DFT results

With RPBE, we obtain for MnGeP2 (space group I-42d) a spin moment of Mn of 3.65 μB. With HSE06 hybrid DFT, we obtain for perovskite rubidium cobalt fluoride (remark: in its own antiferromagnetic order) a magnetic moment of 0.00 μB per atom. Calculations on cubic spinel zinc gallate with HSE06 hybrid DFT yield an electronic permittivity of 3.65. When it is measured, the electronic permittivity is 3.78 (single crystal, infrared ellipsometry). With DFT (PBE), we obtain for uraninite (urania) a lattice constant a of 5.423 Å. Measurements on UO2 (Fm-3m) find a = 5.47 Å (cubic). With RPBE, we obtain for orthorhombic yttrium orthoferrite (remark: the highest of several in any direction) a LO phonon at Γ of 543 cm⁻¹. With OFR2, we obtain for Heusler Ni₂TaAl a volume of 13.0 Å³ per atom. With optB86b-vdW, we obtain for diaoyudaoite (sodium beta-alumina) a volume of 10.7 Å³ per atom. In the lab, it shows a volume of 10.53 Å³/atom (diffraction). With PBEsol, Reuss's bound at 300 K, on the crystal relaxed again in that, we obtain for hafnium tin carbide MAX phase (space group P6₃/mmc) a bulk modulus of 144 GPa. When Hf2SnC (P63/mmc) is measured, the bulk modulus is 169 GPa (MAX phase). Calculations on Cs2CuNbSe4 (space group Fddd) (on the r2SCAN+rVV10 structure) with G0W0@HSE06 yield a computed band gap of 3.04 eV. Calculations on rock-salt EuS (space group Fm-3m) with r2SCAN meta-GGA yield an elastic constant C33 of 144 GPa, an elastic constant C44 of 30.1 GPa and an elastic constant C66 of 30.1 GPa. Experiment gives EuS (Fm-3m) a C44 of 27.3 GPa (NaCl type, single crystal). Calculations on silver orthoperiodate (space group R-3c) (with r2SCAN cell and atomic positions) with B3LYP yield a computed band gap of 1.47 eV. When Ag5IO6 (R-3c) is measured, the band gap is 1.4 eV (optical). With DFT (PBEsol), we obtain for erbium monosilicide (space group Cmcm) a lattice constant a of 4.180 Å and a lattice constant b of 10.328 Å. When it is measured, a = 4.195, b = 10.353, c = 3.779 Å (diffraction, on the paper's own axes).